Calculated properties

1. hexagonal V5Ge3B [P63/mcm], nonmagnetic calculation: r²SCAN density 7.09 g/cm³, cohesive energy 5.08 eV per atom, DOS at the Fermi level 0.631 per eV per atom
2. 1T-Li2NiO2, start: r²SCAN: DFT (r²SCAN) r2SCAN mean-field band gap underlying one-shot GW 2.97 eV
3. hexagonal KSr(CO3)F [P-6m2]: r²SCAN density 3.04 g/cm³, energy above the lowest-energy combination of other phases 8 meV per atom, cohesive energy 5.41 eV per atom
4. beta-Na3AlF6 [Immm]: r²SCAN net spin moment 0.00 Bohr magnetons per atom
5. orthorhombic Sr2Bi2S5 [Pnma]: rev-vdW-DF2 density 5.33 g/cm³, energy above the lowest-energy combination of other phases 25 meV per atom
6. rhombohedral Ca2NF [R-3m]: r²SCAN net spin moment 0.00 Bohr magnetons per atom
7. tetragonal ordered Mg0.5Cd0.5SiP2 [I-4]: r²SCAN volume per atom 21.0 Å3/atom
8. trigonal LaCrTeO6 (10-10) surface [P-31c]: r²SCAN surface energy σ 1.29 J/m^2
9. orthorhombic LiVSiO4 [Cmcm]: r²SCAN+U+rVV10 volume per atom 9.6 Å3/atom
10. ullmannite-type IrSbSe, carriers: electrons: HSE06 with spin-orbit coupling where it matters, at 300 K conduction-band DOS effective mass from HSE06 3.69 m_0
11. Sr2NiWO6 [I4/m]: r²SCANh maximum local magnetic moment 1.71 Bohr magnetons, μ0M 0.00 T, E(lowest non-FM order) − E(FM) -15 meV per magnetic atom; vs lab value: ordered moment 1.9 μB (for Ni, give or take 0.2, at 1.5 K, by neutron diffraction, on a powder)
12. trigonal FeTi3S6 [P-31c]: PBEsol+DMFT at 600 K with a fixed double counting, paramagnetic DMFT gap in the paramagnetic phase 0.0 eV, max. local √⟨m_z²⟩ (DMFT) 3.16 Bohr magnetons, largest long-lived local moment along one axis in paramagnetic DMFT 3.03 Bohr magnetons
13. orthorhombic Ta3MnB3 [Cmcm]: r²SCAN shear modulus 202 GPa, E-modulus 487 GPa
14. Th3OsC3 [P4/mmm]: derived from the RPA on the volume (on r²SCAN's orbitals) thorium mass per unit volume (RPA) 8.85 g/cm³
15. cubic Nb3Ni3C [Fd-3m]: PBEsol+DMFT at 600 K with a fixed double counting, paramagnetic DMFT gap in the paramagnetic phase 0.0 eV, DMFT mass enhancement 1/Z 1.26, γ per formula unit (DMFT) 27.3 mJ/(mol K²), DMFT instantaneous local magnetic moment 1.714 Bohr magnetons, DMFT persistent local moment 0.13 Bohr magnetons
16. ThSi2-type YSi2 (112) surface: r²SCAN electron work function 4.04 eV; vs lab value: YSi2 (phase not stated): work function 3.26 eV